Computed values

[DFT-r2SCAN] Zr6Ti4CuAg (space group I4/mmm) (remark: without LO-TO splitting): ω_max(Γ) = 227 1/cm
[DFT-r2SCAN] Ga3Sb3Te4Se2 (space group P-1) (remark: without LO-TO splitting): ω_max(Γ) = 142 1/cm
[DFT-PBEsol] BiGaF6 (space group R-3), -1% isotropic strain within the (11-20) plane (remark: without LO-TO splitting): ω_max(Γ) = 573 1/cm
[r2SCAN+D4] SbAsN6 (space group R3), ε_[11-20] = +1.5%, uniaxial (remark: without LO-TO splitting): ω_max(Γ) = 899 1/cm
[DFT-PBEsol] Cu2IrAg (space group P4/mmm) (remark: without LO-TO splitting): ω_max(Γ) = 247 1/cm
[PET-OMAD-S (machine-learned potential)] zirconium germanate (ZrGeO4) (space group Cmmm) (remark: without LO-TO splitting): ω_max(Γ) = 775 1/cm; vs experiment: ZrGeO4 (I41/a): highest zone-centre phonon = 802 cm⁻¹ (powder, Raman spectroscopy)
[DFT-PBEsol] HgCd4Se5 (space group I-4) (remark: without LO-TO splitting): ω_max(Γ) = 190 1/cm
[DFT-r2SCAN] Pb2CdS2Se (space group Cm) (remark: without LO-TO splitting): ω_max(Γ) = 260 1/cm
[DFT (LDA)] NiCuTe (space group F-43m), -3% isotropic strain within the (001) plane (remark: without LO-TO splitting): ω_max(Γ) = 240 1/cm
[DFT-r2SCAN] dicobalt nitride (Co2N) (space group Pnnm), +1.8% shear, axes [001] and [100] (remark: without LO-TO splitting): ω_max(Γ) = 615 1/cm
[DFT-r2SCAN] Ti2AgAl3 (space group Cmmm), (010) biaxial strain, ε_∥ = +1.5%, ε_⊥ = 0 (remark: without LO-TO splitting): ω_max(Γ) = 322 1/cm
[PET-OMAD-S (machine-learned potential)] CdPbSn2S3Se (space group Pm) (remark: without LO-TO splitting): ω_max(Γ) = 224 1/cm
[DFT-PBEsol] InAlTe3 (space group R32) (remark: without LO-TO splitting): ω_max(Γ) = 254 1/cm
[DFT-PBEsol] MgZnSi2N4 (space group I-4) (remark: without LO-TO splitting): ω_max(Γ) = 870 1/cm
[PET-MAD-S 1.6 (machine-learned potential)] BeAgAuGeS4 (space group I-4) (remark: without LO-TO splitting): ω_max(Γ) = 558 1/cm
[DFT-r2SCAN] beta-germanium nitride (space group P63/m) (remark: without LO-TO splitting): ω_max(Γ) = 914 1/cm; vs experiment: Ge3N4 (Fd-3m): highest zone-centre phonon = 856 cm⁻¹ (powder, Raman spectroscopy)